Simulation summary

With DFT-r2SCAN, we obtain for the (0 1 0) face of Pt₂B (Pnnm) (5.6 Å thick layer) an average nearest-neighbor distance of 2.109 angstrom, a film thickness measured between the outermost atomic centers of 4.428 angstrom and a minimum atomic pair distance r_min of 2.082 angstrom.
With LAK, we obtain for a 2D slab of MoTe₂ (P6̄m2) (4-layer) a calculated direct gap E_g,dir of 1.169 eV. Measurements on bulk MoTe2 (P63/mmc) find a smallest direct gap of 1.03 eV (room-temperature photoluminescence).
With DFT-r2SCAN, we obtain for a neutral vacant Ag site in NiAgIn₄ (P4/mmm) (periodic cell with 24 atoms) a mean radial displacement of the defect's first coordination shell (positive outward) of -0.108 angstrom and a largest displacement of a host atom of 0.110 angstrom.
With DFT-HSE06, we obtain for Y substituting for La (11-fold site) in La5Ni5Cu2 (C2/m) (1 in 15) a substitution energy E_sub of -0.20 eV.